First-principles data

C at the S position in Hf₂S in P6₃/mmc (substituted fraction x = 1/8) was studied in DFT-r2SCAN, where its energy of substitution equals 2.39 eV. B at the O position (site 2 of 3) in WAlO₄ in C2/m (substituted fraction x = 1/24) was studied in DFT-r2SCAN, where its M_tot per cell equals 1 μB and its maximum local spin moment equals 0.294 μB. Within r2SCAN-L, the neutral Ru vacancy in ZrRuAl in Cmcm (simulation box of 36 atoms) is found to have a D(E) averaged from about 0.4 eV below to about 0.4 eV above EF of 0.628 states/eV per atom. Ta at the vanadium position (site 3 of 3) in V₁₀Si₆C in P3̄1m (substituted fraction x = 1/20) was studied in DFT-r2SCAN, where its a equals 7.125 Å, its lattice constant c equals 4.808 Å, its mean nearest-neighbor distance dNN of the dopant site equals 2.157 Å and its relative change in volume per atom equals 1.083 %. A neutral interstitial O atom in Y₂SbTe in R3̄m (simulation box of 28 atoms) was studied in DFT-r2SCAN, where its largest host-atom relaxation distance equals 0.443 Å. A nanosheet of CuRuBr₆ in C2/m (thickness of 2 layers) was studied in DFT (LDA), where its total magnetic moment per atom equals 0.18 μB/atom. Within DFT-r2SCAN, the (100) GeO₂ surface in Pna2₁ (5.2 Å thin film) is found to have an E_vac − E_VBM of 8.42 eV. A neutral Bi-on-S antisite defect in KBiSTe in R3m (pure-element reservoirs, 28-atom supercell) was studied in DFT-PBEsol, where its formation energy equals 2.57 eV. N at the S position (site 4 of 4) in ZrMoS₄ in P3̄m1 (substituted fraction x = 1/32) was studied in BEEF-vdW, where its energy of substitution equals 2.18 eV. Te at the Se position in Cd₂SSe in P4̄m2 (substituted fraction x = 1/8) was studied in DFT-r2SCAN, where its calculated max. energy gap near EF equals 1.120 eV and its calculated ε(lowest unoccupied) − ε(highest occupied) equals 1.120 eV. Ce substituting for Nb in rock-salt NbC in Fm-3m (1 in 16) was studied in DFT-r2SCAN, where its energy of substitution equals 1.70 eV. CrTi₂ZrN₄ in P4/mmm was studied in PBEsol+DMFT, where its maximum long-time d-shell magnetic moment in the paramagnetic phase equals 2.958 μB and its largest instantaneous d-shell magnetic moment equals 3.268 μB. Re at the Ga position in MnGaGe in P4/nmm (substituted fraction x = 1/8) was studied in DFT-PBEsol, where its energy of substitution equals 0.91 eV. Br at the Te position in Zr₆VTe₂ in P6̄2m (x_Br = 25%) was studied in DFT-HSE06, where its D(E) averaged from about 0.4 eV below to about 0.4 eV above EF equals 0.659 states/eV per atom. Within DFT-HSE06, the (100) HfTi₂N surface in Cmmm (6.8 Å thin film) (remark: doubtful: it includes the strain energy of another functional's geometry) is found to have a surface energy γ of 2.11 J m-2. Within DFT-PBEsol, the (101̄1) Rh₄NiSi₂ surface in R3̄m (10.3 Å thin film) is found to have a surface energy γ of 2.40 J m-2. Within DFT-HSE06, the (11-20) surface of Ti2RhC in R-3m (5.9 Å film) is found to have a vacuum work function of 3.42 eV. the (112̄0) BaBePH surface in P3m1 (17.9 Å thin film) was studied in DFT-PBEsol, where its electron affinity (EA) equals 2.42 eV. the (100) Pt₆Ni₂Al surface in C2/m (8.1 Å thin film) was studied in DFT-PBEsol, where its surface energy γ equals 2.45 J m-2. ZrSi in C2/c was studied in DFT-r2SCAN, where its volume equals 17.6 Å^3/atom. When ZrSi (Cmcm) is measured, the volume is 17.49 Å³/atom (diffraction). Within PET-OMat-S+D3(BJ) (machine-learned potential), S at the Br position (site 2 of 2) in Cs₄HClBr₂ in P2/m (substituted fraction x = 1/8) is found to have an energy of substitution of 2.50 eV. Within rVV10, Ge₃Bi₁₀Se₂Te₂₁ in Cm (intermediate defect pair) is found to have a pair interaction energy E_int (negative values indicate attraction) of -0.295 eV. YBiV₂O₈ in I4̄m2 was studied in SOGGA (remark: doubtful: it includes the strain energy of another functional's geometry), where its ΔHf equals -2.52 eV/atom. the (101) Ba₃CaMg₂ surface in P4/mmm (8.2 Å thin film) was studied in r2SCAN+SOC, where its vacuum work function equals 2.56 eV.